Simulation summary

When tetragonal Ag1 B1 F5 (P4/n, no. 85) is calculated with DFT (r2SCAN), the lattice parameter a is 6.624 angstrom and the c is 4.032 angstrom. In the lab, Ag1 B1 F5 (P4/n) shows a = 6.699, c = 4.012 Å (diffraction).

We ran DFT (r2SCAN) on monoclinic As1 Ga5 In3 P7 (Cm, no. 8) and found that its lattice parameter a is 27.13 angstrom, its lattice parameter b is 3.975 angstrom and its c is 6.911 angstrom.

We ran DFT (r2SCAN) on ZrTi2MoN2 (P2/m) and found that its lattice parameter a is 4.873 angstrom, its lattice parameter b is 3.036 angstrom and its c is 10.54 angstrom.

We ran DFT (r2SCAN) on zinc-blende BP (F-43m) and found that its lattice parameter a is 4.532 angstrom, its mass per unit volume is 2.982 g/cm^3, its mean distance to the closest neighbouring atom is 1.962 angstrom and its minimum interatomic distance is 1.962 angstrom. When it is measured, a = 4.54 Å (zinc blende, single crystal, 300 K, single-crystal XRD) and the density is 2.97 g/cm³ (cubic, theoretical density).